First-principles data

formula, symmetry, method, remark, result, expt.
BaMnO3, "P63mc, no. 186", r²SCAN, -, mean atomic volume 13.6 A^3/atom, BaMnO3 (P63/mmc): volume = 13.03 Å³/atom (diffraction)
tetragonal Fe2B, "I4/mcm, no. 140", r2SCANh, -, mean atomic volume 9.2 A^3/atom, volume = 9.24 Å³/atom (diffraction)
FeBr2, P-3m1, HSEsol, in its own antiferromagnetic order, net magnetization 0.00 μ_B/atom, "saturation moment per atom = 1.416 μB (in a saturating field, 4.2 K, magnetization above the metamagnetic transition at 3.15 T)"
YAB (YAl3(BO3)4), R32, HSEsol, -, mean atomic volume 8.8 A^3/atom, volume = 9.03 Å³/atom (diffraction)
calcite-type VBO3, "R-3c, no. 167", revTPSS, -, net magnetization 0.40 μ_B/atom, net moment = 0.362 μB/atom (from static magnetisation)
EuF2, "Fm-3m, no. 225", PBE+D3, -, net magnetization 2.33 μ_B/atom, -
1T-TiS2, "P-3m1, no. 164", HSE06, -, calculated electronic band gap 0.72 eV, "optical gap = 0.7 eV (C6 (CdI2 type), 298 K, near-stoichiometric, slightly Ti-rich)"
MnPd, "Pm-3m, no. 221", r2SCAN+D3, -, formation energy per atom -0.54 eV atom⁻¹, -